DFT results

r2SCAN+rVV10 predicts that PbPtBr6 (P42/m) has a V/N of 30.1 A^3/atom. DFT (r2SCAN) predicts that AgCdF5 (P-1) has a V/N of 15.7 A^3/atom. DFT (r2SCAN) gives BaEuBe2Si2 (P-3m1) a V/N of 22.0 A^3/atom. DFT (r2SCAN) predicts that AgSi2AsS6 (C2/c, monoclinic) has a V/N of 20.9 A^3/atom. DFT (r2SCAN) gives Ag5Pb2O6 (Cm, monoclinic) a V/N of 16.8 A^3/atom. In the lab, Ag5Pb2O6 (P-31m) shows a volume of 15.03 Å³/atom (diffraction). r2SCAN+U predicts that Nd3Fe4O12 (Pm) has a V/N of 11.8 A^3/atom. r2SCAN+D4 gives P2NCl7 (C2/m, monoclinic) a V/N of 27.4 A^3/atom. DFT (PBE) predicts that dysprosium oxytelluride (I4/mmm, tetragonal) has a V/N of 19.4 A^3/atom. Experimentally, it has a volume of 19.09 Å³/atom (diffraction).